First-principles data

At the DFT (PBEsol) level, GaAlY6N2 (Fm-3m) shows an average volume per atom of 20.9 Å³/atom.
According to DFT (PBEsol), AgSnI3 (P1) (remark: doubtful) has an average volume per atom of 35.8 Å³/atom.
At the PBEsol+U level, AgNO3 (R-3c) shows an average volume per atom of 12.8 Å³/atom. When AgNO3 (Pbca) is measured, the volume is 12.97 Å³/atom (diffraction).
According to SCAN+rVV10, chalcopyrite SnBeAs2 has an average volume per atom of 22.0 Å³/atom.
At the DFT (PBEsol) level, AgPd (Pmmn) shows an average volume per atom of 15.5 Å³/atom.
According to DFT (PBEsol), MnCaS2O8 (C2/m) has an average volume per atom of 12.9 Å³/atom.
At the MACE-MPA-0 (machine-learned potential) level, AlGa2P2As (P-3m1) (pressure: 4.5 GPa) shows an average volume per atom of 16.5 Å³/atom.
At the DFT (r2SCAN) level, B2AsSb (R3m) shows an average volume per atom of 16.0 Å³/atom.
According to DFT (PBEsol), PdSrO3 (P6322) has an average volume per atom of 14.9 Å³/atom.
According to DFT (r2SCAN), Ag3ZrY2 (P-3m1) has an average volume per atom of 22.5 Å³/atom.
According to DFT (r2SCAN), In2CaO4 (Fd-3m) has an average volume per atom of 14.3 Å³/atom.
At the DFT (PBEsol) level, LaSi2TaO8 (I-4m2) shows an average volume per atom of 11.7 Å³/atom.